Ge1 N8 Si4 Sn1 in I-4 / PET-OMat-S (machine-learned potential) / V/N 10.9 Å^3/atom
C4H5N3O2 in P1, -1.5% uniaxial strain along [100] / r²SCAN+rVV10 / V/N 9.1 Å^3/atom; vs experiment: unstrained C4H5N3O2 (P1): volume = 9.69 Å³/atom (105 K, diffraction)